First-principles data

At the r²SCAN level, Fe2VO4 (Pmma) shows a density ρ of 5.07 g/cc, a signed distance to the hull of all other phases (positive above) of 38 meV atom⁻¹, a cohesive energy (E_coh) of 5.56 eV atom⁻¹ and a density of states at the Fermi energy of 0.38 per eV per atom.
At the r²SCAN level, Re2RuAl2 (#139) shows a density ρ of 12.59 g/cc, a signed distance to the hull of all other phases (positive above) of -10 meV atom⁻¹, a cohesive energy (E_coh) of 6.20 eV atom⁻¹ and a density of states at the Fermi energy of 0.49 per eV per atom.
According to r²SCAN+U, Cs2FeO3 (#15) has a largest site-resolved magnetic moment of 3.16 μB, a magnetization of 0.00 T and an energy of the lowest non-ferromagnetic order relative to the ferromagnetic state of -56.6 meV per magnetic atom.
According to r²SCAN+rVV10, sodium metathioantimonite (#6) has a volume of 23 Å^3/atom. Experiment gives NaSbS2 (P-1) a volume of 23.95 Å³/atom (diffraction).
At the r²SCAN level, Sc4Pt7Ga6 (Im-3m) shows a heat of formation of -1.1 eV atom⁻¹.
At the r²SCAN level, NbBi2 (#12) shows a magnetic moment of 0.0 μ_B/atom.
At the r²SCAN level, Cs3CuF5 (#15) shows a heat of formation of -2.5 eV atom⁻¹.
According to an optimally tuned hybrid, (H3O)2NaAl3F12 (#166) has a computed bandgap energy of 13.6 eV.
According to r²SCAN, BeMnF4 (#88) has a heat of formation of -3.2 eV atom⁻¹.
According to r²SCAN+rVV10, KAg2BS3 (#15) has a heat of formation of -0.6 eV atom⁻¹.
At the GW (G0W0 from r²SCAN) level, defect chalcopyrite cadmium gallium telluride (start: r²SCAN) shows a computed bandgap energy of 2.3 eV.
According to r²SCAN+U, MnSbO4 (#109) has a density ρ of 6.08 g/cc, a signed distance to the hull of all other phases (positive above) of 13 meV atom⁻¹ and a density of states at the Fermi energy of 0.02 per eV per atom.
According to r²SCAN, AgCuZnF6 (#148) has a magnetic moment of 0.0 μ_B/atom.
According to r²SCAN, bismuth orthoborate (#33) has a density ρ of 6.09 g/cc, a signed distance to the hull of all other phases (positive above) of 105 meV atom⁻¹ and a cohesive energy (E_coh) of 5.28 eV atom⁻¹.
According to r²SCAN, BaLa3Cu4O12 (Im-3) has a magnetic moment of 0.0 μ_B/atom.
At the PBE level, Tm3Co4Ni3B2 (#160) shows a shear modulus μ of 75 GPa and an elastic modulus (E) of 193 GPa.
According to PBE, TbMg7 (R-3m) (no spin) has a heat of formation of 0.0 eV atom⁻¹.
At the r²SCAN+rVV10 level, BeSbF5 (#33) shows a magnetic moment of 0.0 μ_B/atom.
At the r²SCANh level, pyrite-type zinc diselenide shows a volume of 21 Å^3/atom.
At the HSE06 level, NaLiLu2O4 (#166) shows a heat of formation of -2.9 eV atom⁻¹.
At the PET-OMat, harmonic, on a structure that the potential relaxed and DFT didn't level, PaUO4Cl2 (Cm) shows a minimum optical mode frequency at Γ from a machine-learning force field (MLFF, imaginary modes negative) of 38 1/cm, a highest Γ-point phonon frequency without LO-TO splitting (machine-learning potential) of 568 1/cm, a lowest cell-doubling zone-boundary phonon frequency (MLIP, imaginary modes shown as negative) of 4 1/cm, a most negative phonon frequency (MLIP, 0 if no imaginary modes) of 0 1/cm, a MLIP maximum phonon frequency of 785 1/cm and an average phonon frequency from a machine-learning interatomic potential of 235 1/cm.
At the r²SCAN+rVV10 level, Cs2SrTa2O7 (#65) shows a density ρ of 6.85 g/cc and a cohesive energy (E_coh) of 6.35 eV atom⁻¹.
According to r²SCAN, TlAlTe2 (#62) (spin-unpolarized) has a heat of formation of -0.5 eV atom⁻¹.
According to HSE06, Fr2TaOF5 (#107) has a computed lowest direct bandgap of 6.79 eV.